optB88-vdW gives LaB2 in No. 191 a cell volume per atom of 13.8 Å³ per atom.

LDA gives Ti3VSi8 in C222 an E_form of -0.66 eV atom⁻¹.

GGA-PBE predicts that Mg3SSe2 in Imm2 has a calculated direct gap Eg,dir of 2.668 eV.

PET-MAD-S 1.6 (machine-learned potential) predicts that Cd2ZnTe3 in No. 44 ((010)-plane biaxial strain: -3%, cell clamped out of plane) has a strain energy of 18.34 meV/atom and an average in-plane normal stress (+ tensile, − compressive) of -3.177 GPa.

revPBE+D3(BJ) predicts that ordered AlAs0.5Sb0.5 in No. 160 ((10-10) in-plane biaxial strain of +1.6%) has a calculated direct gap Eg,dir of 0.470 eV.

When unstrained CdGa2O4 (Fd-3m) is measured, the band gap is 3.5 eV (powder, diffuse reflectance). PBE+D3(BJ) predicts that cadmium gallate spinel ((001) in-plane biaxial strain of -0.5%) has a calculated electronic band gap of 1.81 eV.

PET-MAD-S 1.6 (machine-learned potential) predicts that Mg3S2Se in P-3m1 has a cell volume per atom of 18.6 Å³ per atom.

PET-OMat-S (machine-learned potential) gives ordered W0.5Mo0.5O3 in No. 99 ((001) in-plane biaxial strain of -0.8%) a strain energy of 2.395 meV/atom and an average in-plane normal stress (+ tensile, − compressive) of -3.357 GPa.

LDA predicts that PbGe2C in No. 156 has a cell volume per atom of 18.6 Å³ per atom.

rev-vdW-DF2 predicts that GeZrO3 in I4/m (at 1 GPa) has a calculated direct gap Eg,dir of 1.822 eV.

LDA predicts that PbSnSTe in No. 25 has a cell volume per atom of 29.1 Å³ per atom.

GGA-PBEsol gives MgAlCH in No. 123 (+1.5% uniaxial deformation along [110], cell otherwise fixed) (remark: without LO-TO splitting) a highest Γ-point phonon frequency of 909 cm-1.

Experiment gives AlN (wurtzite, P63mc) a Debye temperature of 962 K (for T < 300 K). PET-OMat-S (machine-learned potential) gives rocksalt aluminum nitride a Debye temperature ΘD from the average sound velocity of 1098 K.

PBE+D3(BJ) predicts that NbPBr in No. 187 ((0001)-plane biaxial strain: +1.5%, cell clamped out of plane) has a calculated electronic band gap of 0.00 eV.

GGA-PBEsol predicts that CdZn3S2Se2 in R3m (+2.4% biaxial strain in the (11-20) plane) has a strain energy of 9.304 meV/atom and an average in-plane normal stress (+ tensile, − compressive) of 2.777 GPa.

GGA-PBEsol predicts that MnTe in Fm-3m (+1.5% biaxial strain in the (111) plane) (remark: not the ground state) has a net spin moment of 2.14 μB/atom.

r²SCAN gives MoB2 in P63/mmc (+2.25% uniaxial strain along [1-100], other dimensions held) a ⟨dNN⟩ of 1.947 Å, a minimum distance from Mo to its nearest neighbors of 2.224 Å and a largest Mo–ligand distance in the first coordination shell of 2.383 Å.

In the lab, Zr0.5Ti0.5O2 (orthorhombic, Pbcn) shows a density of 5.06 g/cm³. GGA-PBEsol predicts that ordered Zr0.5Ti0.5O2 in No. 164 has a ρ_calc of 2.075 g/cm3, a length of lattice vector a of 6.107 Å, a unit-cell edge length c of 20.13 Å and a ⟨dNN⟩ (Zr site, 4-fold coordination) of 1.937 Å.

SevenNet-0 (machine-learned potential) predicts that Co2AgCu in No. 160 ((0001) in-plane biaxial strain of -1%) has a strain energy of 3.077 meV/atom and an average in-plane normal stress (+ tensile, − compressive) of -3.946 GPa.

LDA predicts that Li2Zn in P6/mmm has a calculated electronic band gap of 0.00 eV.

GFN1-xTB (tight binding) predicts that NbW2MoSe8 in Pmm2 (+0.75% biaxial strain in the (010) plane) has a cell volume per atom of 18.9 Å³ per atom.

GGA-PBE gives RuCoPtSi6 in No. 44 ((100) in-plane biaxial strain of +1.5%) a near-Fermi-level density of states (DOS, window half-width ≈ 0.2 eV) of 0.256 states/eV per atom, a strain energy of 5.553 meV/atom and an average in-plane normal stress (+ tensile, − compressive) of 3.995 GPa.

RPBE gives B20 cobalt monosilicide in No. 198 a lowest zone-center optical phonon frequency (negative if imaginary) of 191.9 cm-1.

r²SCAN gives an ultrathin sheet of Sn2SiTe4Se2 an E_form of -0.13 eV atom⁻¹.